With SevenNet-0 (machine-learned potential), we obtain for ordered Sn0.75Si0.75Ge0.5C (Pmm2, No. 25) an average volume per atom of 16.6 Å³/atom.

With BEEF-vdW, we obtain for NbS (P-6m2) (-1% biaxial strain in the (10-10) plane) an average volume per atom of 15.5 Å³/atom. In the lab, unstrained NbS (P-6m2) shows a volume of 15.55 Å³/atom (diffraction).

Calculations on Cu5PbSn (P4/mmm, No. 123) with PET-OMat-S (machine-learned potential) yield an average volume per atom of 16.6 Å³/atom.

Calculations on ordered Cd0.6Zn0.4S0.6Te0.4 (I-4m2, No. 119) with Stillinger-Weber (force field) yield an average volume per atom of 26.1 Å³/atom.